Simulation summary

Li₂Ba₃Pb₅ (space group P4/mbm, tetragonal) was studied in r²SCAN, where its ΔE_f equals -0.6 eV/atom.
3R-CaSi2 (space group R-3m) was studied in phonons alone in r²SCAN, at 300 K, where its electronic mean free path ℓ at T = 300 K from r²SCAN, with any spin–orbit coupling correction included equals 14.8 nm and its ρ_ph(300 K) from r2SCAN with any SOC correction equals 40.81 uOhm cm.
AlGeO3 (space group R-3) was studied in HSE, where its calculated E_g^dir equals 1.90 eV.
Mg2ZnS3 (space group Cmc21) was studied in r²SCAN, where its electronic part of the relative permittivity at the r²SCAN level equals 4.22.
LiHoSe2 (space group R-3m) was studied in HSE (remark: 4f levels left out), where its calculated E_g^dir equals 3.66 eV and its calculated E_g (with SOC) equals 2.26 eV.
Within r²SCAN, BaYCuTe₃ (space group Cmcm, orthorhombic) is found to have a crystallographic density D_x of 5.89 g/cm³, an E_hull (compound itself excluded from the hull) of -29 meV per atom and an energy of cohesion of 4.29 eV/atom.
Within r²SCAN, the (110) Ti₂WIn surface (space group Fm3̄m, cubic) is found to have a surface energy per unit area of 2.0 J/m2.
Within r²SCAN, Ba₃Sc₂O₆ (space group I4/mmm, tetragonal) is found to have a ΔE_f of -3.3 eV/atom.
Within r²SCAN+U, Ruddlesden–Popper Sr₄V₃O₁₀ is found to have a ΔE_f of -3.0 eV/atom.
MgFe₂PdO₆ (space group R3, rhombohedral) was studied in r²SCAN, where its modulus of rigidity (G) equals 84 GPa and its modulus of elasticity in tension equals 220 GPa.
pyrochlore Hg₂Nb₂O₇ (gap: HSE06, wavelength: 589, thickness: 500) was studied in r²SCAN, where its calculated Kane energy E_P of the lowest direct interband transition equals 1.84 eV.
Within r²SCAN, tetragonal Mo₂B (space group I4/mcm, tetragonal) is found to have a volume per atom of 12 A^3/atom. Experiment gives it a volume of 12.15 Å³/atom (diffraction).